First-principles data

- Ge<sub>3</sub>C<sub>2</sub> (Imm2): r2SCAN volume per atom 13.7 Å³/atom
- LiCdPSe<sub>4</sub> (I-4): PBEsol volume per atom 26.2 Å³/atom
- Sc3Ga2N5 (Immm): PBEsol volume per atom 10.6 Å³/atom
- MgHf<sub>2</sub>In (P4/mmm): r2SCAN volume per atom 21.2 Å³/atom
- ZrIrPdAl (F-43m): PBEsol volume per atom 15.9 Å³/atom
- CsRb<sub>2</sub>Ag<sub>3</sub>As<sub>2</sub> (R-3m): HSE06 volume per atom 31.9 Å³/atom
- MgZnHg<sub>2</sub>SeTe<sub>3</sub> (Pmm2): MACE-MPA-0 (machine-learned potential) volume per atom 32.9 Å³/atom
- Hg<sub>3</sub>ZnSe<sub>4</sub> (I-42m): LDA volume per atom 26.4 Å³/atom
- HgGa<sub>4</sub>As<sub>4</sub>S (R3m): HSE06 volume per atom 23.4 Å³/atom
- PtAg (P-3m1): PBEsol volume per atom 15.7 Å³/atom
- Cd<sub>2</sub>STe (I-42d): SevenNet-l3i5 (machine-learned potential) volume per atom 30.9 Å³/atom
- BaIrPtO<sub>6</sub> (P312): PBEsol (remark: doubtful) volume per atom 15.0 Å³/atom
- BaSrCaTaO<sub>6</sub> (Cm): SevenNet-0 (machine-learned potential) volume per atom 15.3 Å³/atom
- ZrTaW<sub>4</sub> (P6<sub>3</sub>mc): HSE06 volume per atom 17.8 Å³/atom
- W<sub>6</sub>Mo (Fmmm): PET-MAD-S 1.6 (machine-learned potential) volume per atom 15.9 Å³/atom
- Sr2MnO3Cl (P4/nmm): PBEsol volume per atom 15.3 Å³/atom; vs experiment: volume 15.60 Å³/atom (diffraction)
- La2Pd2O5 (P42/m): HSE06 volume per atom 14.0 Å³/atom; vs experiment: volume 14.05 Å³/atom (diffraction)
- MoFePtNi (I-4m2): MACE-MPA-0 (machine-learned potential) volume per atom 13.4 Å³/atom
- Cu<sub>2</sub>ZnSiS<sub>2</sub>Se<sub>2</sub> (P1): PET-MAD-S 1.6+D3(BJ) (machine-learned potential) volume per atom 19.1 Å³/atom
- KClF<sub>6</sub> (R-3): HSE06 volume per atom 14.9 Å³/atom
- SnZrBr<sub>6</sub> (R-3): HSE06 volume per atom 33.7 Å³/atom
- Sr2MoW3S12 (C2): PET-OMAD-S (machine-learned potential) volume per atom 23.0 Å³/atom
- In<sub>6</sub>Ga<sub>2</sub>As<sub>4</sub>SbP<sub>3</sub> (Fmm2): PBEsol volume per atom 26.4 Å³/atom
- Ni<sub>3</sub>AuZn<sub>2</sub> (P4/mmm): PBEsol volume per atom 12.2 Å³/atom